Computed values

Sc<sub>6</sub>FeTe<sub>2</sub> [#189] by r2SCAN meta-GGA => net spin moment 0.24 μB/atom
Y<sub>8</sub>MnSc<sub>7</sub>O<sub>24</sub> (101) surface [#2] by r2SCAN meta-GGA => surface energy σ 1.46 J m-2
ZrTaC2 [R-3m], (10-14) surface, slab: large by r2SCAN meta-GGA => r²SCAN adsorption energy of CO -0.77 eV
CdZn<sub>2</sub>S<sub>3</sub> [#9] by a fit to the RPA's screening (on r²SCAN's bands) => screening parameter μ 1.27 Å⁻¹
Pr<sub>3</sub>TmO<sub>6</sub> [#148], U: 5, valence: 3, element: Pr by r²SCAN+U, with Pr³⁺ and U = 5 eV (remark: with that U on Pr alone) => r2SCAN+U energy of the highest occupied 4f state -1.0 eV, position of the lowest unoccupied 4f level (r2SCAN+U) 4.8 eV
ZnGaAlSe<sub>4</sub> (100) surface [#82] by r2SCAN meta-GGA => surface energy σ 0.57 J m-2
LuFe<sub>7</sub>(PO<sub>4</sub>)<sub>8</sub> [#1] by r²SCAN+U => density ρ 2.90 g/cm³
rock-salt strontium sulfide, ISPIN = 1 by r2SCAN meta-GGA => density ρ 3.60 g/cm³, E<sub>coh</sub> per atom 4.83 eV per atom; vs measured: SrS (Fm-3m): cohesive energy = 910 kJ/mol (heats of formation); SrS (NaCl type, Fm-3m): density = 3.7 g/cm³
FeSb3O7 [P21] by r²SCAN+rVV10 => largest site-resolved magnetic moment 3.78 μ_B, μ<sub>0M</sub> 0.00 T, energy gain of the FM state over the most stable alternative spin configuration -52 meV per magnetic atom
PbSn<sub>3</sub>Te<sub>4</sub> [#221] by HSEsol (remark: without spin-orbit coupling) => calculated bandgap energy 0.11 eV
Ba<sub>2</sub>Ni<sub>6</sub>As<sub>5</sub> [#139] by r2SCAN meta-GGA => heat of formation -0.62 eV per atom
barium disilicate (100) surface [#62] by r2SCAN meta-GGA => E<sub>vac</sub> − E<sub>VBM</sub> 5.02 eV
SrAs<sub>2</sub>P [#12] by r²SCAN+rVV10 => heat of formation -0.75 eV per atom
ScHf<sub>3</sub>C<sub>3</sub>N [#107] by r2SCAN meta-GGA => heat of formation -1.27 eV per atom
TbRhH3 [Cmcm] by r2SCAN meta-GGA => mean atomic volume 10.1 A^3/atom
TlBi [#11] by r²SCAN+rVV10 => K<sub>0</sub> 37 GPa
ZrSn<sub>2</sub>S<sub>4</sub> [#55] by r²SCAN+rVV10 => density ρ 4.16 g/cm³, E<sub>coh</sub> per atom 4.64 eV per atom
Ca4Ta6O19 [I23], ion: Cu, by: interstitial, directions: 1 by a learned potential (on structures that it relaxed and DFT didn't) => MLIP migration barrier of interstitial Cu along the lowest-energy path 1.053 eV
InSbS<sub>4</sub> [#10] by HSE06 hybrid DFT => calculated lowest direct bandgap 1.35 eV, calculated band gap in the presence of spin-orbit coupling 0.99 eV
Na<sub>16</sub>Pt<sub>7</sub>SnH<sub>16</sub>F<sub>64</sub> [#12] by r2SCAN meta-GGA => net spin moment 0.00 μB/atom
Tm<sub>2</sub>AgIn [#123] by r2SCAN meta-GGA => density ρ 9.73 g/cm³, energy above the convex hull of competing phases -5 meV atom⁻¹, Fermi-level density of states 0.52 per eV per atom
Bi<sub>11</sub>In<sub>20</sub>NbSe<sub>48</sub> [#1] by r²SCAN+rVV10 => heat of formation -0.51 eV per atom
YZrRu<sub>2</sub> (111) surface [#123] by r2SCAN meta-GGA => surface energy σ 2.13 J m-2
ReSi [P213] by r2SCAN meta-GGA => mean atomic volume 13.6 A^3/atom; vs measured: volume = 13.61 Å³/atom (diffraction)
CaSnSe<sub>2</sub> [#141] by r²SCAN+rVV10 => K<sub>0</sub> 54 GPa
ZnAlAsS [#160], neutral missing S atom by r2SCAN meta-GGA => net moment change per monovacancy (ΔM<sub>vac</sub>) 0.00 μ_B
CuAs2O6 [C2/m] by r²SCAN+U+rVV10 => net spin moment 0.00 μB/atom
La2HgO2S2 [P42/nmc] by the study of doping limits (r²SCAN, against HSE06's band edges) => E<sub>C</sub> − E<sub>F</sub> at the n-type doping limit 0.767 eV, VBM-referenced Fermi energy at the hole-doping limit 0.77 eV
MnRh<sub>16</sub>Pt<sub>7</sub> (100) surface [#8] by r2SCAN meta-GGA => surface energy σ 2.51 J m-2
monoclinic AgBr4Mn [P2_1/c] by r²SCAN+rVV10 => heat of formation -0.75 eV per atom
Hf<sub>5</sub>Al<sub>3</sub>N (21-32) surface [#193] by r2SCAN meta-GGA => surface energy σ 2.11 J m-2
TiSnO4 [P2/c] by HSE06 hybrid DFT => calculated bandgap energy 4.42 eV